According to r²SCAN, a neutral O vacancy defect in double perovskite Ca2GaO6Ta (O-rich) has a defect formation enthalpy ΔHf of 6.0 eV. According to r²SCAN, Hf2NPb (space group No. 194) has a bulk modulus K of 145 GPa. According to r²SCAN, CoNi7 (space group No. 11) has a formation enthalpy of 0.0 eV atom⁻¹. According to r²SCAN, C11Mo2Nb10 (space group No. 8) has a ρ of 7.86 g/cm³, a cohesive energy (E_coh) of 7.45 eV atom⁻¹ and a density of states at the Fermi level of 0.408 per eV per atom. At the r²SCAN level, AlReZn5 (space group No. 71) shows an atomic volume of 15 Å^3/atom. In the lab, La2O7Zr2 (Fd-3m) shows a volume of 14.35 Å³/atom (diffraction). According to r2SCAN+rVV10, La2O7Zr2 (space group No. 227) has an atomic volume of 14 Å^3/atom. According to r²SCAN, NaS3SiSr3 (space group No. 50) has an atomic volume of 27 Å^3/atom. At the r²SCAN level, C41Si39 (space group No. 6) shows a bulk modulus K of 230 GPa. According to the study of a defect (r2SCAN+rVV10, against HSE06's band edges), a substitutional Sb impurity at the Te site in wurtzite MgTe has a mid-gap defect formation energy in the most favourable chemical-potential limit of 0.81 eV. At the r2SCAN+rVV10 level, AlCl8Nb (space group No. 12) shows a formation enthalpy of -1.7 eV atom⁻¹. According to the study of a defect (r2SCAN, against HSE06's band edges), an Ag interstitial defect in HfO4Si (space group No. 141) has a mid-gap defect formation energy in the most favourable chemical-potential limit of 5.64 eV and an E_f(Ag_i) at EF = E_VBM + Eg/2 with μ_Ag at its elemental value of 5.64 eV. According to r²SCAN, CsGaS2-mC64(10-1) surface has a surface energy of 0.4 J m⁻². At the band alignment (HSE06, as a correction to r2SCAN) level, O10ScSi2Sr2Ta(110) surface (space group No. 2) (against: GaN) shows a HSE06 conduction band offset relative to GaN of 1.11 eV, a HSE06 valence band offset (hole barrier) from GaN of 1.25 eV and a limiting energy barrier from GaN at the lowest-energy facet with the HSE06 hybrid functional of 1.11 eV. At the r²SCAN level, Co4Ni5Pt9 (space group No. 65) shows a shear modulus of 99 GPa and a modulus of elasticity in tension of 260 GPa. According to r2SCAN+rVV10, spinel MgSc2Se4 has a ρ of 4.14 g/cm³, a ΔE vs. competing phases of 1 meV/atom and a cohesive energy (E_coh) of 4.84 eV atom⁻¹. According to r²SCAN, N3Nb2(112) surface (space group No. 137) has a surface energy of 1.8 J m⁻². According to r²SCAN, CuInP4Si4(110) surface (space group No. 1) has a surface energy of 1.0 J m⁻². According to r²SCAN, As2Co5FeMg2 (space group No. 127) has a ρ of 6.84 g/cm³, a ΔE vs. competing phases of 328 meV/atom, a cohesive energy (E_coh) of 3.75 eV atom⁻¹ and a density of states at the Fermi level of 0.35 per eV per atom. At the r²SCAN level, Nd2OSc2SiSn (space group No. 12) shows a shear modulus of 54 GPa and a modulus of elasticity in tension of 134 GPa. At the r²SCAN level, C14Cr3Te6 (space group No. 147) (remark: the magnetic order is undecided) shows a largest atomic magnetic moment of 2.99 μB, a saturation magnetisation μ_0M_s of 0.22 T, an absolute spin polarisation at the Fermi level of 40 % and a ferromagnetic stabilization energy relative to the lowest competing magnetic order of 0.0 meV per magnetic atom. At the r2SCAN+rVV10 level, α-NaFeO2-type BiKS2 shows a shear modulus of 27 GPa and a modulus of elasticity in tension of 67 GPa. At the r²SCAN level, Al7Ta4Zr2 (space group No. 166) shows a shear modulus of 99 GPa and a modulus of elasticity in tension of 242 GPa. At the r2SCAN+rVV10 level, Bi2MgS4 (space group No. 227) shows a formation enthalpy of -0.7 eV atom⁻¹. According to HSE06, Sm2O2(CO3) (space group C2/c) (remark: 4f levels left out) has a theoretical bandgap energy of 5.8 eV. According to r2SCAN+rVV10, Cs3Cu2LiMgTe4 (space group No. 12) has a ρ of 5.07 g/cm³, a ΔE vs. competing phases of 90 meV/atom and a cohesive energy (E_coh) of 3.08 eV atom⁻¹. At the HSE06 level, AlO32RuSn2Zr12 (space group No. 42) shows a theoretical bandgap energy of 2.6 eV. According to r²SCAN, Zr2NbC3 (space group C2/m) has a net magnetic moment μ of 0.0 Bohr magnetons per atom. According to a learned potential, Au2Al3Si (space group Pn-3m) has an energy above this phase of the lowest-lying other polymorph found by crystal structure prediction (both optimised with a machine-learned force field) of -20 meV/atom. At the r²SCAN level, Co3Ni2Pt(001) surface (space group No. 5) shows a surface energy of 1.7 J m⁻². At the HSE06 level, Cd2FO4P (space group No. 15) shows a theoretical bandgap energy of 4.3 eV. At the r²SCAN level, BeGeN2 (space group Pna21) shows a ΔE vs. competing phases of -161 meV/atom. According to r²SCAN, LiB2PN4 (space group I-42m) has a formation enthalpy of -0.8 eV atom⁻¹.